trigonal CdZn$_{3}$O$_{4}$ (P3m1) | PBE0+D3(BJ)-ATM | calculated smallest direct gap: 2.369 eV [expt.: CdZn3O4 (alloy, P63mc): band gap 2.46 eV (film, near-band-edge luminescence)]
trigonal SnGe$_{2}$SeTe$_{2}$ (P3m1), (11$\bar{2}$0)-oriented surface, 6.3-Å-thick slab | HSE06@PBE | ionization potential: 4.73 eV
2H-SiC (P63mc), (10-10) surface, 16.1 Å film, hydrogen-capped | HSE06@PBE | calculated band gap: 3.51 eV [expt.: bulk SiC (2H, P63mc): band gap 3.3 eV (indirect)]
monoclinic In$_{3}$GaTe$_{2}$Se$_{2}$ (Cm) | PBE+D3(BJ) | calculated smallest direct gap: 0.224 eV
tetragonal K$_{2}$NaSbS$_{4}$ (I$\bar{4}$2m) | PBE+D4 (remark: doubtful: the cell and its end members may not have kept one structure) | energy of mixing from Na3SbS4 and K3SbS4 in the I-43m structure: -5.973 meV/atom
triclinic CaAlGa$_{3}$O$_{7}$ (P1) | HSE06@PBE | calculated band gap: 4.51 eV
GaSe, two-dimensional structure | PBEsol | electron affinity: 3.65 eV
tetragonal HfC (I4/mmm), neutral C monovacancy ($\mathrm{V_{C}}$), 32-atom supercell at +1% equibiaxial strain parallel to (001), Hf-rich growth conditions | PET-OMat-S (machine-learned potential) | formation energy: -0.76 eV